Simulation summary

1. K1 Mg4 Sr1 (F-43m, No. 216): PBEsol volume per atom 31.5 Å3/atom
2. magnesium zirconate (Imma, No. 74): PBEsol theoretical minimum direct band gap 3.158 eV
3. As1 Ni1 Sc1 (F-43m, No. 216): EV93 orientationally averaged electronic relative permittivity εr,∞ 17.02, mean long-wavelength refractive index 4.126, birefringence (ne − no) 0.000
4. S4 Se2 V2 Zr1 (P-3m1, No. 164), -1.5% (0001) biaxial strain: rVV10 lowest Γ-point phonon frequency excluding acoustic modes (imaginary reported as negative) 27.10 cm^-1
5. Mg1 S2 Te4 Zn5 (P3m1, No. 156): PBEsol+D3(BJ) (remark: doubtful: it includes the strain energy of another functional's geometry) enthalpy of formation -0.48 eV/atom
6. Co3 Cu1 Ti4 (Pmmm, No. 47): r2SCAN (remark: doubtful) volume per atom 13.6 Å3/atom
7. Ba1 Mg2 P4 Sr3 (Cm, No. 8): PET-OMAD-S (machine-learned potential) volume per atom 27.1 Å3/atom
8. ZnSe (R3m), +2% biaxial strain in the (0001) plane: PET-OMat-S (machine-learned potential) (remark: without LO-TO splitting) ω_max(Γ) 221 cm^-1 [experiment: unstrained ZnSe (zinc blende, F-43m): highest zone-centre phonon 205 cm⁻¹ (powder, 300 K, Raman scattering)]
9. Cr1 N1 Ti1 (P4/nmm, No. 129): r2SCAN+rVV10 volume per atom 10.2 Å3/atom
10. Al1 As2 Ga3 P2 (Cmm2, No. 35): r2SCAN lowest Γ-point phonon frequency excluding acoustic modes (imaginary reported as negative) 89.11 cm^-1, directionally averaged lattice thermal conductivity κL at room temperature 34.69 W/m·K, average κL at room temperature (isotopically pure) 35.50 W/m·K
11. K1 Rb1 Te1 (P4/nmm, No. 129): PBEsol enthalpy of formation -0.97 eV/atom
12. As1 Br1 Sr2 (R-3m, No. 166), +3.6% (0001) biaxial strain: r2SCAN elastic strain energy 16.94 meV/atom, half-trace of the in-plane stress tensor (compression negative) 2.180 GPa
13. CdHg2ZnTe4 (P-4m2): HSE06 (remark: without LO-TO splitting) ω_max(Γ) 174 cm^-1
14. Li2Ba2ZrS5 (C2/m), -1% biaxial strain in the (001) plane: PBEsol (remark: doubtful) ε(0) 25.1
15. Ba4 Cu1 Zn1 (P4/mmm, No. 123): PET-OMat-S (machine-learned potential) volume per atom 41.9 Å3/atom
16. Rb2 S4 Sc1 Y1 (P2/m, No. 10): r2SCAN+D3(BJ)-ATM ε(0) 12.4
17. MoPt2 (I4/mmm): HSE06 (remark: doubtful: it includes the strain energy of another functional's geometry) enthalpy of formation -0.26 eV/atom
18. Bi4Te3S3 (Pmn21), +2.25% shear strain between [010] and [100]: DD-r2SCANH theoretical E_gap 1.20 eV [experiment: unstrained Bi2Te1.5S1.5 (alloy, R-3m): band gap 0.2 eV (ARPES at 10-80 K)]
19. I4 K2 Pb1 (C2/m, No. 12): MACE-MPA-0 (machine-learned potential) volume per atom 46.1 Å3/atom
20. bct silicon (I4/mmm, No. 139), [001] axis strained uniaxially by +1.5%: r2SCAN mean lateral strain ε_lat -0.308 %
21. rubidium aluminate (I-42d, No. 122): r2SCAN me* 0.39 m₀
22. CsCl-type KH (Pm-3m): r2SCAN volume per atom 19.1 Å3/atom [experiment: KH (Fm-3m): volume 23.15 Å³/atom (diffraction)]
23. Ca1 Pt4 Y1 Zn2 (P-6m2, No. 187): PET-OMat-S (machine-learned potential) enthalpy of formation -0.83 eV/atom
24. La2 Sn1 Zn2 (Immm, No. 71): PBEsol enthalpy of formation -0.48 eV/atom